Calculated properties

| Formula | Symmetry | Case | experiment | Theory | Remark | Result |
|---|---|---|---|---|---|---|
| Ti2Ge | I4/mcm | (101) surface | - | DFT (r2SCAN) | - | r2SCAN molecular adsorption energy of H2O -1.15 eV |
| CaMg7Ga16Si8As32 | I-42m, No. 121 | (103) surface | - | DFT (r2SCAN) | - | surface energy σ 0.76 J/m2 |
| calciotantite (CaTa4O11) | - | F interstitial defect | - | the study of a defect (r2SCAN, against HSE06's band edges, with one trapped carrier's self-interaction removed) | - | defect formation energy at mid-gap under the most favorable growth conditions 1.66 eV; formation energy of the interstitial with the Fermi level at midgap, referenced to the pure element -1.19 eV |
| L12-ordered Pt3Cu | - | neutral Pt-site vacancy | - | r2SCAN+rVV10 | - | total magnetic moment change ΔM upon vacancy formation 0.00 μ_B |
| Ca2Cl3F | C2/c | - | - | r2SCAN+rVV10 | - | net magnetization 0.00 μB per atom |
| Co6Si2B | Imm2, No. 44 | - | - | DFT (r2SCAN) | - | maximum on-site magnetic moment 1.59 μ_B; μ0M 0.87 T; absolute value of the spin polarization at EF 56 %; magnetic energy difference ΔE = E_other − EFM (lowest-energy other order) 4.1 meV per magnetic atom |
| alpha-LiAlO2 | R-3m | - | - | DFT (r2SCAN) | - | donor level depth EC − ED (hydrogenic model) 91.4 meV; hydrogenic donor radius 7.2 Å; static relative permittivity εr screening a point charge 10.9 |
| Mn2RuSn3 | Cmmm, No. 65 | - | - | DFT (r2SCAN) | - | ΔEf -0.15 eV per atom |
| Cs2NbSCl5 | I4mm, No. 107 | - | - | r2SCAN+rVV10 | - | cell volume per atom 29.7 Å^3/atom |
| SrCu2Zn3 | P6/mmm, No. 191 | - | - | DFT (r2SCAN) | - | cell volume per atom 17.2 Å^3/atom |
| CaPtCd | Pnma, No. 62 | (112) surface | - | DFT (r2SCAN) | - | electron work function 3.60 eV |
| Ba2WO5 | Pnma | - | band gap = 3.9 eV (powder, UV-vis diffuse reflectance) | DD-r2SCANH with spin-orbit coupling | - | computed energy band gap 5.16 eV |
| NiSi2P3 | Imm2 | (100) surface, no spin | - | DFT (r2SCAN) | - | surface energy σ 1.03 J/m2 |
| Cu2CdSnTe2S2 | Fmm2 | - | - | hybrid DFT (HSE06) | - | computed minimum direct band gap 0.56 eV; computed Eg^SOC 0.49 eV |
| Zr2Ir3In2 | R-3m, No. 166 | - | - | DFT (r2SCAN) | - | calculated density 12.28 g/cm³; energy above the convex hull of competing phases 0 meV atom⁻¹; E_coh 6.09 eV per atom; D(EF) 0.27 per eV per atom |
| EuH | Fm-3m, No. 225 | (111) surface | - | DFT (r2SCAN) | on (111), next to Eu | H2 dissociated-state energy with the fragments next to each other (r2SCAN meta-GGA) -1.64 eV |
| PdIrO4 | P2/m | - | - | DFT (r2SCAN) | - | calculated density 9.41 g/cm³; energy above the convex hull of competing phases -20 meV atom⁻¹; E_coh 4.48 eV per atom; D(EF) 0.18 per eV per atom |
| CeHf3O8 | P1, No. 1 | - | - | DFT (r2SCAN) | - | net magnetization 0.00 μB per atom |
| Ni3B | Pnma | (010) surface, no spin | - | DFT (PBEsol) | - | surface energy σ 2.80 J/m2 |
| LaCu3Si2 | C2/m, No. 12 | (101) surface | - | DFT (r2SCAN) | - | surface energy σ 1.29 J/m2 |
| Ca2FeAlO5 | Ima2, No. 46 | - | - | r2SCAN+U | - | cell volume per atom 12.0 Å^3/atom |
| CaLa2PtO6 | P2_1/c, No. 14 | (010) surface | - | r2SCAN+rVV10 | - | surface energy σ 1.58 J/m2 |
| CaCoO3 | C2/m, No. 12 | - | - | DFT (r2SCAN) | - | calculated density 4.58 g/cm³; energy above the convex hull of competing phases 40 meV atom⁻¹; E_coh 5.06 eV per atom |
| Cu2MgGeSe4 | I-42m | - | - | DFT (r2SCAN) | - | calculated density 4.96 g/cm³; energy above the convex hull of competing phases 18 meV atom⁻¹; E_coh 3.52 eV per atom |